Simulation summary

| formula | symmetry | case | functional | remark | result | measured |
|---|---|---|---|---|---|---|
| La2Sb | I4/mmm | (100)-oriented surface, thickness t = 4.6 Å | PBEsol | - | surface energy per unit area 0.92 J m⁻² | - |
| Ni2TaCo6Al3 | Pmm2 | - | EAM (force field) | - | volume 12.8 Å³ per atom | - |
| In2O3 (indium sesquioxide) | C2/c | (001)-oriented surface, thickness t = 7.9 Å | PBEsol | - | ionization potential 6.38 eV | In2O3 (Ia-3): ionisation energy 8.15 eV |
| AlGaMgO4 | R3m | (11-20) surface, 7.9 Å film | HSEsol | - | calculated direct band gap 3.918 eV | - |
| Al6P5As | P3m1 | V_Al^{×} defect (site 1 of 6), supercell size: 48 atoms | LDA | doubtful: the moment doesn't fit the electron count, so bands are partly filled on this k-mesh | calculated largest Eg near the Fermi energy 0.888 eV; calculated occupied-unoccupied gap 0.000 eV | - |
| InSb3Te6 | Cm | sheet, layer number N = 1 | LDA | - | cleavage energy 0.40 J m⁻² | - |
| NiAs-type SbNi | - | - | PBE | - | volume 17.8 Å³ per atom | volume 17.28 Å³/atom (diffraction) |
| BiSb3S2Te4 | Cm | (010)-oriented surface, thickness t = 4.2 Å | PET-OMAD-S (machine-learned potential) | - | surface energy per unit area 0.22 J m⁻² | - |
| 3R-tungsten disulphide | - | sheet, 5-layer | PBE+D3(BJ) | - | cleavage energy 0.59 J m⁻² | - |
| ordered Hf0.5Zr0.5SnN2Cl2 | - | sheet | HSE06 | - | calculated electronic band gap 2.59 eV | - |
| Ba2ZrTiO6 | P4mm | As substituting for O (next to 1 Ti), 1 in 24 | r2SCAN | - | calculated largest Eg near the Fermi energy 1.072 eV; calculated occupied-unoccupied gap 0.000 eV | undoped Ba2ZrTiO6 (alloy, Pm-3m): band gap 3.3 eV (diffuse reflectance) |
| orthorhombic dimolybdenum carbide | - | (010)-oriented surface, thickness t = 12.0 Å | PBE | - | vacuum work function 3.74 eV | Mo2C (phase not stated): work function 4.74 eV |
| rutile titania | P42/mnm | (100)-oriented surface, thickness t = 6.9 Å | PBEsol | - | mean distance to the closest neighbouring atom 1.869 Å; distance between the top and bottom atomic planes of the slab 6.464 Å; shortest interatomic distance d_min 1.842 Å | - |
| In2Al4As3P3 | P3m1 | - | PBE | doubtful: it includes the strain energy of another functional's geometry | formation enthalpy -0.40 eV/atom | - |
| PbSnSTe | R3m | - | MACE-MPA-0 (machine-learned potential) | doubtful: the cell is unstable against strain in DFT | C44 12.90 GPa; Poisson's ratio (Voigt–Reuss–Hill average) 0.296; vL (polycrystal) 2.596 km/s; polycrystalline transverse sound velocity 1.399 km/s; Debye temperature ΘD from the average sound velocity 148.7 K | - |
| ordered W0.6Mo0.4 | C2/m | (100)-oriented surface, thickness t = 19.5 Å | PBE | - | average DOS within approximately ±0.2 eV of the Fermi level 0.655 states/eV per atom | - |
| GeC5Si2 | Cm | (010)-oriented surface, thickness t = 6.0 Å | HSE06@PBE | - | conduction band minimum below the vacuum level 4.46 eV | - |
| CuNiTe2 | - | (10-10) film, about 7 Å thick, with Se for the outermost Te | PW91 | - | calculated electronic band gap 0.00 eV | - |
| ordered InP0.5Sb0.5 | P3m1 | - | LDA | - | calculated electronic band gap 0.00 eV | - |
| BaTiSe2H2 | Pmm2 | Bi_Se defect (6-fold site), substituted fraction x = 1/8 | r²SCAN+rVV10 | - | highest spin magnetic moment among all atomic sites 0.276 Bohr magnetons | - |
| ordered Cd0.75Zn0.25Te0.75Se0.25 | R3m | - | PBE | - | volume 32.8 Å³ per atom | - |
| In3Sn | Cm | (010)-oriented surface, thickness t = 8.3 Å | PBE | - | average DOS within approximately ±0.2 eV of the Fermi level 0.266 states/eV per atom | - |
| beta-GaSe | P63/mmc | - | r²SCAN+D3(BJ) | - | cell length a 3.756 Å; lattice constant c 16.18 Å | a = 3.755, c = 15.94 Å (hexagonal) |
| CdBe3SSe3 | R3m | neutral Cd vacancy, 32-atom cell | PBEsol | - | average displacement of first-nearest-neighbor atoms away from the defect site -0.235 Å; maximum atomic displacement in the host lattice 0.249 Å | - |
| SnGe2WO8 | Cmm2 | Ga_Ge defect (site 2 of 2), substituted fraction x = 1/4 | PBE | doubtful: it includes the strain energy of another functional's geometry | substitution energy E_sub -1.68 eV | - |
| ordered Si0.5Ge0.25Sn0.25 | P3m1 | (11-20)-oriented surface, 4.1 Å layer with hydrogen surface passivation | r2SCAN | - | conduction band minimum below the vacuum level 2.84 eV | - |
| ordered Hf0.4Ti0.6N | I4/mmm | - | r²SCAN+D3(BJ)-ATM | - | average DOS within approximately ±0.4 eV of the Fermi level 0.384 states/eV per atom | - |
| FeCoNi | I4mm | - | EAM (force field) | - | bulk modulus B 155 GPa | FeCoNi (alloy, Fm-3m): bulk modulus 177 GPa (from single-crystal sound velocities) |
| W2MoS6 | - | neutral Mo-on-S antisite (next to 2 Mo and 1 W) in a sheet, 27-atom cell | PBEsol0 | doubtful | conduction band minimum below the vacuum level 4.20 eV | - |
| ordered Mg0.4Cd0.2Hg0.4S0.4Te0.6 | Cm | - | SevenNet-0 (machine-learned potential) | - | arithmetic mean of the Voigt and Reuss shear moduli 12.15 GPa; VRH-averaged elastic modulus E 32.99 GPa; maximum zone-centre phonon frequency ω_max of the modelled cell 288.6 1/cm; alloy formation enthalpy from the Cm parent compounds Cd3Hg2S2Te3 and Mg3Hg2S2Te3 -2.404 meV per atom | - |
| Sb2S3 (antimony(III) sulfide) | C2/m | - | PBE+D3(BJ) | - | volume 23.9 Å³ per atom | Sb2S3 (Pnma): volume 24.41 Å³/atom (diffraction) |
| CsCl-type cobalt aluminide | - | (110)-oriented surface, thickness t = 10.0 Å | r2SCAN | doubtful: it includes the strain energy of another functional's geometry | surface energy per unit area 2.47 J m⁻² | - |